Simulation summary

When rhombohedral ordered Hf₀.₅Zr₀.₅N in R-3m, #166 is calculated with PW91, the computed band gap is 0.00 eV.
When double perovskite Sr₂MgWO₆ in I4/m, #87 (-1% isotropic strain within the (001) plane) is calculated with r2SCAN, the static permittivity is 19.6.
When cubic BaCd in Pm-3m, #221 is calculated with r2SCAN, the density of states within about 0.2 eV of the Fermi level is 0.732 states/eV per atom and the mean Fermi velocity is 6.226 10⁵ m/s.
When monoclinic ordered Sn₀.₀₆₂₅Ge₀.₁₈₇₅Si₀.₇₅ in Cm, #8 ((100)-plane biaxial strain: +2.4%, cell clamped out of plane) is calculated with PBEsol (remark: doubtful: the gap is so narrow that the bands may be inverted), the mean electron mass is 0.29 m_e.
We ran PBE on a 2D sheet of ordered GaSe₀.₅S₀.₅ and found that its lowest optical phonon at the zone centre (negative if imaginary) is 61.26 cm⁻¹.
Measurements on SiO2 (amorphous) find an electron mass of 0.5 m_e (film, tunnelling effective mass, thermally grown thin oxide, Fowler-Nordheim tunnelling). We ran PBE on SiO2 in Pna21 (-1.5% biaxial strain in the (001) plane) and found that its mean electron mass is 0.54 m_e.
We ran LDA on Nb2S3Se in P3m1 (+2% biaxial strain in the (0001) plane, other dimensions held) and found that its density of states within about 0.2 eV of the Fermi level is 0.921 states/eV per atom.
When orthorhombic Ta₂O₅ in Cmmm, #65 (ε_[001] = -1.5%, uniaxial) is calculated with PBE (remark: doubtful), the energy relative to the unstrained cell is 7.325 meV/atom.
When orthorhombic MoRuSiGe in Pmm2, #25 is calculated with PBE, the density of states within about 0.4 eV of the Fermi level is 0.688 states/eV per atom.
We ran vdW-DF-cx on orthorhombic TaRuCuCo in Pmmm, #47 (at 7.5 gigapascals) and found that its volume is 12.7 Å³/atom.
When triclinic CdHg₅Te₆ in P1, #1 is calculated with PBEsol, the hole mass (harmonic mean over directions) is 0.539 m_e.
When Al3GaAs4 in R3m is calculated with GFN1-xTB (tight binding), the volume is 22.3 Å³/atom.
Measurements on unstrained CuCl (F-43m) find a highest zone-centre phonon of 166 cm⁻¹ (4.2 K, inelastic neutron scattering). When β-CuCl (under uniaxial strain of +2% in the [1-100] direction, other dimensions fixed) is calculated with PBE (remark: without LO-TO splitting), the top optical phonon is 237 cm-1.
We ran PET-OMAD-S (machine-learned potential) on monoclinic ordered Cd₀.₂₅Hg₀.₇₅S₀.₈₇₅Se₀.₁₂₅ in Cm, #8 and found that its lowest optical phonon at the zone centre (negative if imaginary) is 15.08 cm⁻¹.
When MgZn2O3 (alloy, P63mc) is measured, the band gap is 3.99 eV (film, optical transmission). When trigonal MgZn₂O₃ in P3m1, #156 (+1.5% isotropic strain within the (0001) plane) is calculated with HSE06@PBE, the computed band gap is 2.90 eV.
When Cd3SSeTe in P3m1 is calculated with SevenNet-0 (machine-learned potential), the volume is 30.6 Å³/atom.
When trigonal PbMgSeTe in P3m1, #156 is calculated with LDA, the mean electron mass is 0.36 m_e.
When hexagonal CoCu in P-6m2, #187 (under uniaxial strain of +2% in the [11-20] direction, other dimensions fixed) is calculated with WC, the density of states within about 0.2 eV of the Fermi level is 1.039 states/eV per atom, the mean Fermi velocity is 3.062 10⁵ m/s, the spin polarisation near the Fermi level is -65.74 % and the largest spin moment on one atom is 1.587 μB.
When tetragonal CdBa₂Ca₂Pd₃O₈ in P4/mmm, #123 is calculated with PBE, the density of states within about 0.4 eV of the Fermi level is 0.259 states/eV per atom.
When trigonal RuCo₂Si₆ in P-3m1, #164 is calculated with SevenNet-l3i5 (machine-learned potential), the volume is 13.5 Å³/atom.
We ran r2SCAN+rVV10 on PtO8ICl in R3 (remark: doubtful) and found that its hole mass (harmonic mean over directions) is 5.054 m_e.
When orthorhombic CdAgCu in Imma, #74 (-1% isotropic strain within the (010) plane) is calculated with MACE-MPA-0 (machine-learned potential), the volume is 17.4 Å³/atom.
We ran PBE on orthorhombic Fe₆BC in Pmc2₁, #26 and found that its net moment is 1.45 μB/atom.
When YSc2AlN4 in I4/mmm is calculated with PET-MAD-S 1.6 (machine-learned potential), the bulk modulus is 187 GPa.
When proustite Ag₃AsS₃ (-3.6% isotropic strain within the (0001) plane) is calculated with r2SCAN, the strain normal to the (0001) plane is 6.744 %.
When LaBi (Fm-3m) is measured, the bulk modulus is 52 GPa (rock salt (B1), powder, high-pressure synchrotron XRD). When rock-salt LaBi is calculated with MACE-MPA-0 (machine-learned potential), the bulk modulus is 49 GPa.
When a 2D sheet of PbS is calculated with r2SCAN, the mean electron mass is 0.17 m_e.
When a 2D sheet of ordered PdSe₀.₅Te₀.₅ is calculated with PBEsol, the density of states within about 0.2 eV of the Fermi level is 0.697 states/eV per atom.
We ran RPBE on hexagonal Ni₈In₃Bi in P-6m2, #187 (at 6 gigapascals) and found that its density of states within about 0.4 eV of the Fermi level is 0.701 states/eV per atom.
When tetragonal CaTiO₃ perovskite is calculated with PBEsol (remark: doubtful), the mean electron mass is 0.73 m_e.
When Sr2SnHfO6 in Fm-3m is calculated with PBE, the computed band gap is 3.76 eV.
We ran SevenNet-l3i5 (machine-learned potential) on rhombohedral ordered FeCo₂In₀.₅Al₀.₅ in R-3m, #166 and found that its volume is 12.5 Å³/atom.